{"compound": "Y2C2N4O", "space_group": "C2/c", "method": "DFT-PBE", "energy of formation [eV per atom]": -1.31}
{"compound": "wurtzite AlSb", "space_group": "P63mc", "system": "-1.2% biaxial strain in the (11-20) plane", "method": "DFT-PBE", "remark": "without LO-TO splitting", "top optical phonon [cm⁻¹]": 319, "measured": "unstrained AlSb (F-43m): highest zone-centre phonon = 319 cm⁻¹ (infrared reststrahlen reflectivity)"}